Calculated properties

Compound	Symmetry	Method	E_form [eV atom⁻¹]	observed
MgPtSi	Pnma, no. 62	DFT (r2SCAN)	-0.77	-
half-Heusler LiMgSb	F-43m, no. 216	DFT (r2SCAN)	-0.49	-
NbAs7O13	R3m	r2SCAN+D4	-1.51	-
antiperovskite Sc3InN	Pm-3m, no. 221	DFT (r2SCAN)	-1.27	-
CoAlO3	R-3, no. 148	DFT (r2SCAN)	-2.27	-
TlPb2BiO4	P4mm, no. 99	hybrid DFT (HSE06)	-0.94	-
PdGa2	Fm-3m, no. 225	DFT (r2SCAN)	-0.43	-
K2LiVCl6	Fm-3m	r2SCAN+rVV10	-2.05	-
NiCr2Se3S	Cm, no. 8	DFT (r2SCAN)	-0.73	-
GaO(OH) (gallium oxyhydroxide)	R3m, no. 160	r2SCAN+D4	-1.74	GaO(OH) (Pnma): formation enthalpy = -705.1 kJ/mol, or -1.827 eV/atom (powder, from solubility measurements and heat-capacity entropy)
SrHfS3 (strontium hafnium sulfide)	Cmcm, no. 63	r2SCAN+rVV10	-2.11	-
InSeI (indium selenoiodide)	Pnnm, no. 58	HSE06+D3	-0.59	-